r²SCAN+D3(BJ)-ATM run on La6AlTe2 [P-62m] finished: volume = 32.0 Å³ per atom
GGA-PBEsol run on Ti5Pt4Pd [P4/mmm] finished: volume = 15.0 Å³ per atom
r²SCAN run on In3AlSb4 [Fmm2] finished: volume = 33.7 Å³ per atom
r²SCAN run on LaTeCl [P4/nmm] finished: volume = 28.8 Å³ per atom
r²SCAN run on RuIr [P-3m1] finished: volume = 13.9 Å³ per atom
r²SCAN run on Ge2CSn3Si2 [Cm] finished: volume = 22.6 Å³ per atom
r²SCAN run on zircon-type HoVO4 finished: volume = 13.2 Å³ per atom; vs observed: volume 13.30 Å³/atom (diffraction)
r²SCAN run on CsHg2GaSe4 [I222] finished: volume = 33.0 Å³ per atom
HISS run on Ta3WMo4Ru4Pt4 [Immm] finished: volume = 14.9 Å³ per atom
rev-vdW-DF2 run on 2H-WS2 finished: volume = 18.0 Å³ per atom; vs observed: volume 17.68 Å³/atom (diffraction)
rev-vdW-DF2 run on SiSe [Cmc2_1] finished: volume = 24.3 Å³ per atom
r²SCAN run on MgBe3Ge4P8 [C2] finished: volume = 18.6 Å³ per atom
r²SCAN run on BaAg2AlSe4 [I222] finished: volume = 26.0 Å³ per atom
PET-OMat-S (machine-learned potential) run on RhCo6Ni [P4/mmm] finished: volume = 11.4 Å³ per atom
GGA-PBEsol run on La3Y2Au3 [Immm] finished: volume = 27.0 Å³ per atom
MACE-MPA-0+D3(BJ) (machine-learned potential) run on KAg3ZrSe3S [R3m] finished: volume = 27.4 Å³ per atom
PET-MAD-S 1.6 (machine-learned potential) run on NbRh4Al5 [P4/mmm] finished: volume = 14.0 Å³ per atom
EAM (force field) run on Ag4Cu [Pmmm] finished: volume = 16.1 Å³ per atom
r²SCAN+D3(BJ)-ATM run on AgSn [I4/m] finished: volume = 22.2 Å³ per atom
r²SCAN run on MnNb5Ge2 [P-4m2] (remark: doubtful: a missing or small moment may come from starting with too little spin, or none) finished: volume = 16.1 Å³ per atom
GGA-PBEsol run on Ti3Ni2Zn [P4/mmm] finished: volume = 13.7 Å³ per atom
GGA-PBEsol run on L12 NbAl3 finished: volume = 15.6 Å³ per atom
GGA-PBEsol run on Y5AgSeS3 [Cm] finished: volume = 21.7 Å³ per atom
GGA-PBEsol run on Fe2NiPt4In [Fmmm] finished: volume = 14.2 Å³ per atom
r²SCAN run on MnNiCo6B4 [Amm2] finished: volume = 8.8 Å³ per atom
GGA-PBEsol run on KInO2 [P6_3/mmc] finished: volume = 14.4 Å³ per atom
PET-OMat-S (machine-learned potential) run on Cr2As [P4/nmm] finished: volume = 13.3 Å³ per atom; vs observed: volume 13.64 Å³/atom (diffraction)
PET-OMat-S (machine-learned potential) run on Mg2Ge2PSb3 [C2] finished: volume = 29.6 Å³ per atom
MS0 run on La7YHf6 [Amm2] finished: volume = 28.6 Å³ per atom
HSE run on CaAg2Al2 [P4/nmm] finished: volume = 21.0 Å³ per atom
SevenNet-0 (machine-learned potential) run on NdNi2P2 [I4/mmm] finished: volume = 14.9 Å³ per atom
SevenNet-0 (machine-learned potential) run on InGaB2As4 [P1] finished: volume = 19.1 Å³ per atom